- ordered Na₀.₇₅Li₀.₂₅H (Pm3̄m): B3LYP calculated band gap 5.34 eV
- Sb₂Se₃ (antimony selenide), ultrathin sheet: HSE06@PBE calculated band gap 1.26 eV
- Rb2S (Pnma), (010) surface, 7.6 Å film: PBEsol calculated band gap 1.43 eV
- (110) Hf₃CN₂ surface (I4/mmm), thickness t = 6.9 Å: rev-vdW-DF2 calculated band gap 0.00 eV
- Al3P2As (I-4m2): PBE calculated band gap 1.53 eV
- SnLi₂N₂ (P3̄m1): PBEsol calculated band gap 1.80 eV
- PbTe (lead telluride) (Fm3̄m), (110) face, thickness t = 13.5 Å: HSE06 calculated band gap 1.14 eV; vs experiment: bulk PbTe (Fm-3m): band gap = 0.29 eV (powder, diffuse reflectance)
- Ge2BiSb3Te8 (Pm): HSE06@PBE (remark: doubtful: the step to a band edge, which was taken from another method's bands, may not hold here) calculated band gap 0.44 eV
- ordered Sb₂Se₁.₅Te₁.₅ (Pm): PBE+D3(BJ) (remark: doubtful: the gap is so narrow that the bands may be crossed or inverted) calculated band gap 0.10 eV; vs experiment: Sb2Se1.5Te1.5 (alloy): optical gap = 0.09 eV (optical properties)
- ordered In₀.₅Ga₀.₅As, thin (100)-oriented layer, ~12 Å thick ({11-20} of the parent hexagonal lattice), outermost As replaced by N: PBE+D4 calculated band gap 0.65 eV
- (001) β-tin silicon surface, thickness t = 4.0 Å: BLYP calculated band gap 0.00 eV; vs experiment: bulk Si (Fd-3m): band gap = 1.1 eV (bulk)
- MgSe (magnesium selenide), thin (112̄0)-oriented layer, about 8 Å thick, with sulfur in place of the outermost selenium: HSE06 calculated band gap 4.07 eV
- (112̄0) AlGaPSb surface (R3m), thickness t = 8.3 Å: r2SCAN calculated band gap 1.19 eV
- Mo₄Ta, thin (0001)-oriented layer, ≈14-Å-thick layer, film plane {111} in the underlying cubic frame, outermost Mo exchanged for Nb: PBEsol calculated band gap 0.00 eV
- TiMoSi2 (Pmn21), (100) surface, 5.9 Å film: PBEsol calculated band gap 0.00 eV
- W2Mo (Cmme): PBE calculated band gap 0.00 eV